First-principles data

[DFT (PBEsol)] cerium monoxide (CeO) [R3m] (remark: not the ground state): net magnetic moment μ = 0.03 μ_B/atom
[DFT (PBEsol)] NiCu3Al3 [Cm], -1.5% uniaxial strain parallel to [010]: computed bandgap energy = 0.00 eV
[DFT (PBE)] PdFeCo [I4mm], at the lattice parameters of MnFeCo (remark: doubtful): electronic density of states near the Fermi level (within about 0.2 eV) = 1.113 states/eV per atom, spin polarisation near the Fermi level = -28.50 %
[DFT (PBEsol)] Sr2RuPbO6 [P4/mmm], at the lattice parameters of Ba2RuPbO6: highest spin moment of any atom = 1.939 Bohr magnetons
[PET-MAD-S 1.6+D3(BJ) (machine-learned potential)] Mo4S3Se4Te [Cm]: volume = 20.2 Å^3/atom
[DFT (PBEsol)] CdZnSSe [P3m1], -0.75% biaxial strain parallel to (0001): computed bandgap energy = 0.71 eV; vs measured: Cd0.5Zn0.5S0.5Se0.5 (wurtzite, P63mc): band gap 2.43 eV (film, 300 K, optical transmission)
[r2SCAN meta-GGA] RbYCrO4 [P4/nmm]: net magnetic moment μ = 0.00 μ_B/atom
[DFT (PBEsol)] Bi2InGaO6 [P-6m2]: hole effective mass (harmonic mean over directions) = 1.317 m_0, Hill-averaged shear modulus G_H = 42.91 GPa, Young's modulus (Voigt–Reuss–Hill average) = 117.4 GPa, C11 = 188.7 GPa, C12 = 126.9 GPa
[DFT (PBEsol)] TaC [F-43m]: volume = 13.8 Å^3/atom; vs measured: TaC (Fm-3m): volume 11.04 Å³/atom (diffraction)
[r2SCAN meta-GGA] HfO2 [P42/nmc]: ε(0) = 126.0; vs measured: HfO2 (phase not stated): static permittivity 25 (298 K)
[MACE-MPA-0 (machine-learned potential)] LuInGa2O6 [R3]: C44 = 67.88 GPa, Voigt-Reuss-Hill Poisson ratio ν_VRH = 0.324, polycrystalline longitudinal sound velocity = 5.933 km s⁻¹, transverse wave speed c_T in a polycrystalline solid = 3.028 km s⁻¹, Debye characteristic temperature from elastic data = 445.5 K
[DFT (PBE)] ZrO2 [Pca21]: computed minimum direct band gap = 3.925 eV; vs measured: ZrO2 (monoclinic, P21/c): smallest direct gap 5.3 eV (electron energy loss spectroscopy)
[PET-OMat-S (machine-learned potential)] ScInAlN3 [I4mm], +1% biaxial strain parallel to (001): volume = 11.3 Å^3/atom
[LAK] Li2Fe2PAs [P4mm], (110)-layered antiferromagnetic order: electronic density of states near the Fermi level (within about 0.4 eV) = 0.145 states/eV per atom, highest spin moment of any atom = 2.545 Bohr magnetons
[DFT-LDA] Janus SnSSe [P3m1] (remark: doubtful: it includes the strain energy of another functional's geometry): formation enthalpy = -0.40 eV atom⁻¹
[DFT (PBEsol)] Sc4GaN5 [C2/m]: hole effective mass (harmonic mean over directions) = 0.425 m_0
[DFT (PBEsol)] SnSiO4 [C2], 2 GPa: volume = 16.3 Å^3/atom
[PW91] Fe5Mo3 [Im-3m], +3.6% biaxial strain parallel to (111): net magnetic moment μ = 1.20 μ_B/atom
[GFN1-xTB (tight binding)] SnSi7C4Ge4 [P3m1], 10 GPa (remark: doubtful: the cells may differ in a second way, such as a distortion that only some of them made, so their differences needn't come from the stated change): volume = 15.0 Å^3/atom
[PET-OMAD-S (machine-learned potential)] Al4AsSb3 [I-42m], -2.4% biaxial strain parallel to (001): volume = 26.8 Å^3/atom
[DFT-LDA] Se [C2/m] (remark: doubtful): electronic density of states near the Fermi level (within about 0.2 eV) = 0.385 states/eV per atom
[PBE+D3(BJ)] Tl4O3 [P21/m], at the lattice parameters of In4O3: computed bandgap energy = 0.27 eV
[PBE+D3(BJ)] WMo2TiSe8 [P-6m2]: formation enthalpy = -0.72 eV atom⁻¹
[DFT-LDA] rock-salt CsF [Fm-3m]: ε(0) = 8.6; vs measured: static permittivity 8.08 (NaCl structure, 300 K, 500 Hz to 20 MHz)
[DFT-LDA] K2SbNbO6 [Pmm2], -3% biaxial strain parallel to (100) (remark: doubtful): hole effective mass (harmonic mean over directions) = 1.176 m_0
[PBEsol+D3(BJ)] dipotassium monosulfide (K2S) [Fm-3m]: volume = 31.3 Å^3/atom; vs measured: volume 33.65 Å³/atom (diffraction)
[MACE-MPA-0 (machine-learned potential)] Ti7Cu3Al4 [P4mm]: formation enthalpy = -0.27 eV atom⁻¹
[DFT (PBEsol)] FeMnSSe [R3m]: volume = 14.4 Å^3/atom
[DFT (PBEsol)] Mg6GaSb [Pmm2], on the lattice of Ag6GaSb: electronic density of states near the Fermi level (within about 0.2 eV) = 0.368 states/eV per atom
[SevenNet-0 (machine-learned potential)] In2SbBr [P-6m2] (remark: doubtful: it includes the strain energy of another functional's geometry): formation enthalpy = -0.27 eV atom⁻¹
[DFT (PBEsol)] AsAl2BN4 [Cm], at 6 GPa: computed minimum direct band gap = 1.814 eV
[PET-OMat-S (machine-learned potential)] Fe13Co3 [P4/mmm]: volume = 11.5 Å^3/atom